{"compound": "Al5Si", "space_group": "P-62m", "method": "LDA", "density of states within about 0.2 eV of the Fermi level [states/eV per atom]": 0.457}
{"compound": "Cu3Nb2O8", "space_group": "P-1", "method": "PBEsol", "remark": "not the ground state", "spin polarisation near the Fermi level [%]": -8.57, "shear modulus (Hill average) [GPa]": 48.10, "Young's modulus (Hill average) [GPa]": 126.1, "largest spin moment on one atom [μB]": 0.542, "Poisson's ratio (Hill average)": 0.311, "longitudinal speed of sound in a polycrystal [km/s]": 5.579, "expt.": "ordered moment = 0.89 μB (for Cu, the larger of two copper sites' moments, at 1.6 K, by neutron diffraction, on a powder)"}
{"compound": "SrRhPF", "space_group": "P4/nmm", "method": "PBEsol+DMFT", "largest lasting moment of a d shell in the paramagnet [μB]": 0.106, "largest instantaneous moment of a d shell [μB]": 1.150}
{"compound": "Nb4Co3PtGe4", "space_group": "Pm", "method": "r2SCAN", "mean distance from Co to its 12 nearest neighbours [Å]": 2.702, "mean distance from Pt to its 12 nearest neighbours [Å]": 2.764}